First-principles data

At the r2SCAN+rVV10, corrected for spin-orbit coupling level, Rh2FeSn in No. 139 shows a formation energy of -0.40 eV/atom. At the vdW-DF3-opt2 level, GaNb4S8 in F-43m shows a formation energy of -1.12 eV/atom. At the r2SCAN+rVV10 level, C15 ZrFe2 in No. 227 shows a formation energy of -0.20 eV/atom. When it is measured, the formation enthalpy is -75 kJ/mol. At the OFR2 level, full-Heusler Co2FeSi shows a formation energy of -0.38 eV/atom. Experiment gives it a formation enthalpy of -154 kJ/mol (powder, 298 K, high-temperature direct synthesis calorimetry). At the HSEsol level, FeAl in No. 221 shows a formation energy of -0.16 eV/atom. Experimentally, it has a formation enthalpy of -12.2 kcal/mol (B2). According to DFT (r2SCAN), Tl2TeBr6 in No. 128 has a formation energy of -0.70 eV/atom. According to r2SCAN+rVV10, corrected for spin-orbit coupling, CsYTe3O8 in No. 148 has a formation energy of -1.86 eV/atom. According to optB86b-vdW, palmierite-type Ba3V2O8 has a formation energy of -3.09 eV/atom. At the optB88-vdW level, K2CuIn3Se6 in No. 15 shows a formation energy of -0.77 eV/atom. According to hybrid DFT (HSE06), RbSn2Br5 in No. 140 has a formation energy of -1.11 eV/atom. According to hybrid DFT (HSE06), In2BP3O12 in No. 176 has a formation energy of -2.22 eV/atom. According to optB88-vdW, cubic PrH2 has a formation energy of -0.68 eV/atom. In the lab, it shows a formation enthalpy of -207.9 kJ/mol.